r²SCAN run on CsLuHg4 in #191 finished: heat of formation = -0.30 eV/atom
r²SCAN run on Ti3Mo3Sn2 in #155 finished: magnetization M = 0.13 μB/atom
GGA-PBEsol run on LiCd3 in I4/mmm, wavelength: 300, thickness: 10 finished: minimum ħω_p over polarizations = 7.83 eV, reflectance at 300 nm = 73 %, LSPR quality factor −ε′/ε″ (λ = 300 nm) = 1.86, CIE 1976 lightness (L*) = 92, redness (a*) = -2, b* = -2
r2SCAN+rVV10 run on CsTlSb2O4 in P-1 finished: atomic volume = 21.8 Å3/atom
r²SCAN run on CuPS3 in #136 finished: atomic volume = 21.1 Å3/atom
r²SCAN run on Fe3GaN in #166 finished: density ρ = 7.49 g/cm³, E_coh per atom = 4.41 eV/atom, electronic density of states at the Fermi level N(EF) = 0.186 per eV per atom
r2SCAN+rVV10 run on BiSbCl4 in I4 finished: density ρ = 4.64 g/cm³, energy relative to competing phases = 143 meV per atom, E_coh per atom = 2.68 eV/atom
r2SCAN+rVV10 run on Hg4I in P6/mmm finished: integrated solar absorptance A_sol of an optically flat surface = 53 %, LSPR quality factor −ε′/ε″ (λ = 633 nm) = 0.00, reflectance at 633 nm = 48 %, luminous transmittance in daylight (10 nm film) = 47 %, reflectance difference between polarizations at 633 nm = 42 points, median-to-maximum ratio of the plasma frequencies along the three principal axes = 0.19
r2SCAN+rVV10 run on La4Te3 in #220 finished: magnetization M = 0.00 μB/atom
HSE06 with spin-orbit coupling run on Ba2HgTeF4 in #156 finished: uniaxial spin fraction at the CB edge (HSE06) = 50 %, HSE06 spin-splitting energy ΔE at the CBM = 24 meV, HSE06+SOC band gap = 1.26 eV, VB-edge spin splitting Δv from HSE06 = 0.000 meV, Rashba spin-orbit coupling parameter at the bottom of the conduction band in HSE06 = 0.99 eV Å, αR (VBM, HSE06) = 0.00 eV Å
r²SCAN run on ordered LaIn0.25Al0.75 in #38 finished: heat of formation = -0.49 eV/atom
r²SCAN run on KAl(SO4)2 in P-3 finished: high-frequency dielectric constant = 2.36, lowest optical phonon frequency at Γ = 100 1/cm, wavenumber of the highest vibrational mode at the Brillouin zone center with TO–LO splitting = 1304 1/cm, lowest polar transverse optical phonon frequency ωTO = 100 1/cm, static birefringence Δn(0) = 0.090
HSE06+D3 run on KC2N3 in #15 finished: calculated Eg = 4.29 eV
r2SCAN+rVV10 run on CdAlF5 in #71 finished: magnetization M = 0.00 μB/atom
r²SCAN run on ullmannite-type PdSbSe finished: atomic volume = 21.7 Å3/atom; vs experiment: volume = 21.08 Å³/atom (diffraction)
r²SCAN run on KNO3 in R3m finished: high-frequency dielectric constant = 2.14, lowest optical phonon frequency at Γ = 113 1/cm, wavenumber of the highest vibrational mode at the Brillouin zone center with TO–LO splitting = 1462 1/cm, mean polar phonon frequency = 145 1/cm
HSE06 run on Na2Lu2B2TeO10 in P21/c finished: calculated Eg = 5.03 eV
r2SCAN+rVV10 run on BiF4 in #64 finished: transparency bandwidth above the lowest plasmon energy = 0.13 eV, spectral bandwidth of optical hyperbolicity = 0.24 eV, chroma C* = 25, CIE 1976 lightness (L*) = 46, redness (a*) = -11, b* = 22
linear response in r2SCAN run on ScPdIn in #189 finished: electron-phonon coupling parameter λel-ph = 0.45
r2SCAN+D4 run on Li3Ge4Br11 in #5 finished: calculated Eg = 2.44 eV
GGA-PBE run on Sc2NiRh in #225, wavelength: 800, thickness: 10 finished: chroma C* = 6, integrated solar absorptance A_sol of an optically flat surface = 43 %, visible light transmittance of a 10 nm thick film = 45 %, spectral bandwidth of optical hyperbolicity = 0.00 eV
r²SCAN run on TiOF in P4/mmm finished: heat of formation = -3.37 eV/atom
optB86b-vdW run on PdPS in #60 finished: atomic volume = 18.2 Å3/atom
a fit to the RPA's screening (on r2SCAN's bands) run on Cs2NbO3F in #8 finished: screening wave vector = 1.35 Å⁻¹
r²SCAN run on Nb4CoCu in #124 finished: magnetization M = 0.00 μB/atom
HSE06 run on MgAs2O4 in #135 finished: calculated Eg = 4.17 eV
r²SCAN run on Rh2BeSi in #225 finished: atomic volume = 11.5 Å3/atom
r²SCAN run on CaPd3P in #41 finished: atomic volume = 17.8 Å3/atom
time-dependent LDA run on MoTc2C in #166 finished: main peak position of the TDDFT energy-loss function = 27.1 eV
r²SCAN run on Ba2GeC3H2 in #166 finished: heat of formation = -0.39 eV/atom
r²SCAN run on LaSBr in #189 (remark: without LO-TO splitting) finished: highest optical phonon frequency at Γ = 285 1/cm
r²SCAN run on CaPtSn in F-43m finished: density ρ = 8.03 g/cm³, energy relative to competing phases = 193 meV per atom, E_coh per atom = 4.48 eV/atom, electronic density of states at the Fermi level N(EF) = 0.73 per eV per atom